Cu2HgSnS4 (I-42m, No. 121), uniaxial [110] strain of +2%, laterally clamped
functional: PET-OMat-S (machine-learned potential)
lowest optical phonon frequency at Γ (imaginary shown as negative): 43.05 1/cm

Ta2V3 (Fmmm, No. 69), under 12 GPa pressure
functional: GGA-PBEsol
lowest optical phonon frequency at Γ (imaginary shown as negative): 62.85 1/cm

Cd3Ga2 (P-3m1, No. 164), constrained to the Ag3Ga2 lattice
functional: PET-OMat-S (machine-learned potential)
lowest optical phonon frequency at Γ (imaginary shown as negative): 70.82 1/cm

Li2LaAlTe4 (P2/m)
functional: PET-MAD-S 1.6 (machine-learned potential)
lowest optical phonon frequency at Γ (imaginary shown as negative): -49.67 1/cm

Au3In (Pm-3m, No. 221)
functional: HSE06 hybrid DFT
lowest optical phonon frequency at Γ (imaginary shown as negative): 52.29 1/cm

La2AuSb (P4/mmm, No. 123)
functional: AM05
lowest optical phonon frequency at Γ (imaginary shown as negative): 30.23 1/cm

TiIr (Cmmm, No. 65)
functional: MACE-MPA-0 (machine-learned potential)
lowest optical phonon frequency at Γ (imaginary shown as negative): 81.61 1/cm

Ra2ZnF6 (P-3m1, No. 164), constrained to the Ba2ZnF6 lattice
functional: r2SCAN meta-GGA
lowest optical phonon frequency at Γ (imaginary shown as negative): 94.40 1/cm
one-third of the trace of the high-frequency dielectric tensor: 2.683
polarization-averaged long-wavelength refractive index: 1.638
optical anisotropy Δn (ne − no): -0.008

ZnSiN2 (R3m, No. 160)
functional: BLYP+D3(BJ)
lowest optical phonon frequency at Γ (imaginary shown as negative): 171.7 1/cm

InBiSe (P2_1/m, No. 11)
functional: r2SCAN+D3(BJ)
lowest optical phonon frequency at Γ (imaginary shown as negative): 33.76 1/cm

Au2Cu3 (I4/mmm, No. 139), under 3 GPa pressure
functional: r2SCAN meta-GGA
lowest optical phonon frequency at Γ (imaginary shown as negative): 82.45 1/cm

Zn2Al2O5 (Ima2)
functional: GGA-PBEsol
lowest optical phonon frequency at Γ (imaginary shown as negative): -76.06 1/cm
one-third of the trace of the high-frequency dielectric tensor: 3.997
polarization-averaged long-wavelength refractive index: 1.999

ordered TiZn0.75Hg0.25 (I4/mmm, No. 139)
functional: GGA-PBEsol
lowest optical phonon frequency at Γ (imaginary shown as negative): 90.97 1/cm

NiCuIn4 (P4/mmm, No. 123), constrained to the NiAgIn4 lattice
functional: HSE06 hybrid DFT
lowest optical phonon frequency at Γ (imaginary shown as negative): 59.89 1/cm

TlSbS3 (Cmc2_1, No. 36)
functional: PET-OMat-S+D3(BJ) (machine-learned potential)
lowest optical phonon frequency at Γ (imaginary shown as negative): 35.27 1/cm

TaAs2 (P6_422, No. 181)
functional: DFT-LDA
lowest optical phonon frequency at Γ (imaginary shown as negative): 61.41 1/cm

LaNaOS (P4/nmm)
functional: optB88-vdW
lowest optical phonon frequency at Γ (imaginary shown as negative): 70.59 1/cm

MnCo2AgN (P4/mmm, No. 123)
functional: GGA-PBEsol
lowest optical phonon frequency at Γ (imaginary shown as negative): 135.2 1/cm

Hf2Si (I4/mcm, No. 140), uniaxially strained by -1% along [110]
functional: GGA-PBEsol
lowest optical phonon frequency at Γ (imaginary shown as negative): 107.2 1/cm

fluorite-type PtGa2 (Fm-3m), +2% uniaxial strain along [001], other dimensions held
functional: GGA-PBEsol
lowest optical phonon frequency at Γ (imaginary shown as negative): 156.9 1/cm
phonon resistivity ρph perpendicular to c at T = 300 K: 12.01 μΩ·cm
c-axis ρe-ph at 300 K: 11.26 μΩ·cm
λ: 0.671
electronic mean free path at T = 300 K: 7.418 nm
lab value: unstrained PtGa2 (Fm-3m): resistivity = 19.05 μΩ cm (single crystal, 293 K, four-probe)

delafossite LaCuO2 (R-3m, No. 166), (0001) in-plane biaxial strain of +1.2%
functional: PET-OMAD-S (machine-learned potential)
lowest optical phonon frequency at Γ (imaginary shown as negative): 81.44 1/cm

CsZn4P2As (P4/mmm, No. 123)
functional: HSE06 hybrid DFT
lowest optical phonon frequency at Γ (imaginary shown as negative): 42.58 1/cm

B4N3P (Cm, No. 8)
functional: PET-MAD-S 1.6+D3(BJ) (machine-learned potential)
lowest optical phonon frequency at Γ (imaginary shown as negative): 350.1 1/cm

In3Al2P4Sb (Imm2, No. 44), uniaxially strained by -1.6% along [100]
functional: SevenNet-0 (machine-learned potential)
lowest optical phonon frequency at Γ (imaginary shown as negative): 42.47 1/cm